Calculated properties

ZrSiC2 (P63mc), (10-10) surface, 8.5 Å film
functional: PBE0@PBE
calculated bandgap: 1.36 eV

CdI2-type titanium ditelluride
functional: r2SCAN+D3(BJ)
electronic DOS in a window of about ±0.2 eV centered on the Fermi energy: 0.419 states/eV per atom
avg. Fermi velocity vF: 4.051 10⁵ m/s

CdSnTe2 (R-3m), (11-20) surface, 4.4 Å film
functional: DFT-LDA
E_vac − E_VBM: 5.17 eV

orthorhombic ordered GeS0.5Se0.5 (Pmc21), free-standing 2D crystal, 1L nanosheet
functional: PBE0@PBE
E_vac − E_VBM: 5.25 eV
experiment: GeS0.5Se0.5 (alloy, Pnma): ionisation energy = 5.6 eV (XPS)

CsCNS (Pnma), B substituting for C, 25% B
functional: GGA-PBEsol
calculated largest Eg near the Fermi energy: 3.743 eV
calculated electronic gap between occupied and empty levels: 0.000 eV

CsRbCd2F6 (Fm-3m)
functional: GGA-PBE
Voigt–Reuss–Hill shear modulus: 23.51 GPa
polycrystalline Young's modulus (Hill): 61.63 GPa
Γ-point frequency of the computational cell's topmost phonon branch: 450.6 cm⁻¹
Hill-averaged Poisson ratio: 0.311
longitudinal sound velocity vl (polycrystalline): 4.152 km s⁻¹
polycrystalline transverse sound velocity: 2.175 km s⁻¹

rhombohedral In5AlN6 (R3), neutral Cu interstitial defect (Cu_i), relative to the pure elements, supercell of 24 atoms
functional: GGA-PBEsol
defect formation energy: 3.04 eV

hexagonal BaMoS3 (P63/mmc), (10-10) slab, slab thickness = 5.8 Å
functional: GGA-PBEsol
mean NN distance: 2.556 Å
slab thickness d between the centres of the outermost atoms: 3.867 Å
min. internuclear distance: 2.410 Å